Simulation summary

When K3B6O10Cl (R3m, rhombohedral) is calculated with PBEsol, the computed largest gap near E_F is 5.367 eV and the computed electronic gap between occupied and empty levels is 5.367 eV.
When platinum substituting for palladium (PtPd) in SrPdBi2O6 (R3, rhombohedral) (1 in every 4 substituted) is calculated with vdW-DF3-opt2, the computed largest gap near E_F is 0.800 eV and the computed electronic gap between occupied and empty levels is 0.800 eV.
When RbScTl2Cl6 (R3) is calculated with r2SCAN, the computed largest gap near E_F is 4.063 eV and the computed electronic gap between occupied and empty levels is 4.063 eV.
When As substituting for O in cubic BaZrO3 (Pm-3m) (1 in 24) is calculated with PBEsol0 (remark: doubtful), the computed largest gap near E_F is 1.864 eV. Measurements on undoped BaZrO3 (perovskite, Pm-3m) find a band gap of 5.0 eV (powder, optical spectroscopy).
We ran HSE06 on selenium substituting for oxygen (SeO) (site 1 of 2) in CdTlN3O6 (R3, rhombohedral) (dopant: Se, 16.7%) and found that its computed largest gap near E_F is 2.370 eV and its computed electronic gap between occupied and empty levels is 2.370 eV.
We ran HSE06 on gallium substituting for cadmium (GaCd) (site 2 of 2) in Sc3Cd2InO8 (Cm, monoclinic) (dopant: Ga, 12.5%) and found that its computed largest gap near E_F is 3.206 eV and its computed electronic gap between occupied and empty levels is 0.000 eV.
When Sn substituting for As in CoAsO4 (Imma) (1 in 4) is calculated with OFR2, the computed largest gap near E_F is 1.209 eV and the computed electronic gap between occupied and empty levels is 0.000 eV.
When Ge substituting for Si in In2Si2O7 (Fd-3m) (1 in 8) is calculated with HSE06, the computed largest gap near E_F is 3.671 eV and the computed electronic gap between occupied and empty levels is 3.671 eV.